Computed values

crystal	symmetry	system	functional	volume per atom [Å^3/atom]	expt.
A15 trimolybdenum silicide	-	-	MACE-MPA-0 (machine-learned potential)	14.9	volume = 14.58 Å³/atom (diffraction)
orthorhombic lutetium tantalate	Cmmm	-	DFT-r2SCAN	12.9	LuTaO4 (P2/c): volume = 11.92 Å³/atom (diffraction)
cubic SrTiO3	Pm-3m	+0.5% uniaxial strain along [001]	PBEsol+U	11.9	unstrained SrTiO3 (Pm-3m): volume = 11.91 Å³/atom (diffraction)
tetragonal ZrWO5	I4mm	at 6 GPa	DFT (LDA)	18.3	-
orthorhombic SnGe2N4	Imma	-1% biaxial strain in the (001) plane	PET-OMAD-S (machine-learned potential)	10.9	-
cubic iron	Im-3m	+0.8% biaxial strain in the (001) plane	MACE-MPA-0 (machine-learned potential)	12.0	unstrained Fe (Im-3m): volume = 11.76 Å³/atom (298 K, diffraction)
trigonal strontium magnesium niobate	P-3m1	+0.5% uniaxial strain along [11-20]	DFT-PBE	13.2	-
rock-salt indium nitride	-	at 3 GPa	GFN1-xTB (tight binding)	14.0	InN (P63mc) at ambient pressure: volume = 15.39 Å³/atom (diffraction)